Calculated properties

compound & space group & system & theory & remark & result & expt. \\
\hline
Cd3SSeTe & P3m1 & neutral missing Cd atom (next to 3 Se and 1 Te), 24-atom cell, chemical potentials of the pure elements & SevenNet-0 (machine-learned potential) & - & formation energy 2.18 eV & - \\
B2 MnNi & Pm-3m, #221 & - & PBEsol & - & lattice parameter a 2.874 Å; ρ$_{calc}$ 7.950 g/cm^3; mean nearest-neighbour distance 2.489 Å; minimum atomic pair distance r$_{min}$ 2.489 Å & a = 2.97 Å (β, cubic, powder, precipitate isolated from aged Fe-Ni-Mn martensite, X-ray diffraction) \\
(001)-oriented Bi$_2$In$_2$Ni$_3$ surface & C2/m, #12 & 15.7 Å film & r2SCAN+SOC & - & work function Φ 3.93 eV & - \\
SiSe$_2$ & I-42d, #122 & - & PBE & - & elastic stiffness coefficient c$_{44}$ 22.15 GPa; isotropic Poisson ratio (VRH) 0.204; longitudinal wave velocity of the polycrystalline aggregate 3.205 km s⁻¹; transverse acoustic velocity v$_T$ in polycrystalline form 1.954 km s⁻¹; θ$_D$ from elastic constants 213.1 K & - \\
Ge$_3$SiO$_8$ & Pmmm, #47 & Bi substitutional on Ge (site 1 of 3), 1 in 9 & mBJ & doubtful & total spin moment m$_s$ of the cell 0.333 μ_B; maximum local spin moment 0.086 μ_B & - \\
MnFe2Co & Imma & - & MACE-MPA-0 (machine-learned potential) & - & shear modulus (VRH average) 81.88 GPa; Young's modulus E in the Hill approximation 210.2 GPa; largest normal-mode wavenumber at the simulation cell's Brillouin-zone center 277.3 cm-1; isotropic Poisson ratio (VRH) 0.284; longitudinal wave velocity of the polycrystalline aggregate 5.803 km s⁻¹; transverse acoustic velocity v$_T$ in polycrystalline form 3.189 km s⁻¹ & - \\
Sb$_4$SeTe$_5$ & P2/m, #10 & P substitutional on Se, 1 in 4 & PBEsol+D3 & doubtful: it includes the strain energy of another functional's geometry & substitution energy 1.05 eV & - \\
WNbS$_2$Se$_2$ & P-6m2, #187 & F substitutional on S, 1 in 8 & rev-vdW-DF2 & - & mean density of states in a window of roughly ±0.4 eV centred on E$_F$ 0.332 states/eV per atom & - \\
MgHf & R-3m & neutral Mg vacancy, 32-atom cell & LAK & - & mean density of states in a window of roughly ±0.4 eV centred on E$_F$ 0.737 states/eV per atom & - \\
Ti$_3$CN$_2$ & C2/m, #12 & neutral N-on-C antisite, 30-atom cell & PBE & - & mean density of states in a window of roughly ±0.4 eV centred on E$_F$ 0.356 states/eV per atom & - \\
Fe$_4$Li$_4$S$_4$TeSe$_3$ & P3m1, #156 & - & LDA & - & cell volume per atom 17.4 Å³/atom & - \\
LaBC & I4mm & neutral B vacancy, 24-atom cell & PBEsol & - & mean density of states in a window of roughly ±0.4 eV centred on E$_F$ 0.486 states/eV per atom & - \\
Ta2NbN3 & P-62c & V substituting for Ta (6-fold site), 25% V & PBE & - & mean density of states in a window of roughly ±0.4 eV centred on E$_F$ 0.173 states/eV per atom & - \\
(001)-oriented Nb surface & - & 8.2 Å film & PBEsol & - & mean nearest-neighbour distance 2.734 Å; vertical distance between the film's topmost and bottommost nuclei 6.140 Å; minimum atomic pair distance r$_{min}$ 2.705 Å & - \\
IrCS$_4$ & P2$_1$/c, #14 & - & PBEsol & - & theoretical energy gap 0.00 eV & - \\
(11-20)-oriented NiAs-type NiTe surface & P6$_3$/mmc, #194 & 7.9 Å film & LDA & - & surface energy γ 0.74 J/m^2 & - \\
Ca$_3$AsCl$_3$ & Pm-3m, #221 & O substitutional on Cl, 1 in 12 & PBEsol & doubtful & total spin moment m$_s$ of the cell 0.289 μ_B; maximum local spin moment 0.024 μ_B & - \\
alpha′-InAg$_3$ & - & - & PBEsol & - & lattice parameter a 4.139 Å & a = 4.144 Å (diffraction) \\
(001)-oriented NiCoAs$_2$ surface & Pnnm, #58 & 12.7 Å film & PBE & - & mean nearest-neighbour distance 2.354 Å; vertical distance between the film's topmost and bottommost nuclei 11.12 Å; minimum atomic pair distance r$_{min}$ 2.247 Å & - \\
(010)-oriented Ta$_2$O$_5$ surface & Pmmn, #59 & 13.1 Å film & r2SCAN & - & ionization potential (IP) 5.87 eV & - \\
(110)-oriented B3 ZnO surface & - & 6.5 Å film & PBE & - & mean nearest-neighbour distance 1.923 Å; vertical distance between the film's topmost and bottommost nuclei 4.906 Å; minimum atomic pair distance r$_{min}$ 1.874 Å & - \\
MgZn2O3 & P2/m & neutral Zn vacancy (site 3 of 3), 48-atom cell & HSE06 & doubtful & total spin moment m$_s$ of the cell 2 μ_B & - \\
CdSnF6 & R-3 & under +3% of biaxial strain in the (0001) plane & HSE06 & - & theoretical largest E$_g$ near the Fermi energy 5.949 eV; theoretical energy gap between occupied and unoccupied states 5.949 eV & - \\
(110)-oriented C surface & Fd-3m, #227 & 15.1 Å film, hydrogen-capped & non-SCC DFTB+LJ (tight binding) & - & theoretical E$_g$^dir 7.801 eV & bulk C (diamond, Fd-3m): smallest direct gap = 7.12 eV (natural diamond, onset of direct absorption, optical absorption) \\
GaInSSe & R3m, #160 & N substitutional on S (next to 3 In), 1 in 8 & LDA & doubtful: the moment doesn't fit the electron count, so bands are partly filled on this k-mesh & theoretical energy gap between occupied and unoccupied states 0.000 eV & - \\
NbMoV8Si6 & I-42m & - & r2SCAN & - & formation enthalpy -0.55 eV/atom & - \\
TaMoS4 & P-6m2 & Bi substituting for Mo, 1 in 4 & PBE+D3(BJ) & - & mean density of states in a window of roughly ±0.4 eV centred on E$_F$ 0.482 states/eV per atom & - \\
(10-10)-oriented wurtzite ZnS surface & P6$_3$mc, #186 & 10.0 Å film & Stillinger-Weber (force field) & - & surface energy γ 1.03 J/m^2 & - \\
CrBr$_2$ & C2/m, #12 & 2D slab, 4 layers & PBEsol & not the ground state & ionization potential (IP) 4.71 eV & - \\
Sn$_2$TiS$_4$Se$_2$ & C2/m, #12 & 2D slab, 1 layer & LDA & - & mean density of states in a window of roughly ±0.2 eV centred on E$_F$ 0.186 states/eV per atom & - \\
Ni$_4$CoSi$_{10}$ & Immm, #71 & Ag substitutional on Ni (site 2 of 2), 1 in 8 & r2SCAN & - & substitution energy 3.94 eV & - \\
MoNbZr$_2$N$_4$ & Pmm2, #25 & Pb substitutional on Nb, 1 in 4 & PBE & - & mean density of states in a window of roughly ±0.4 eV centred on E$_F$ 0.349 states/eV per atom & - \\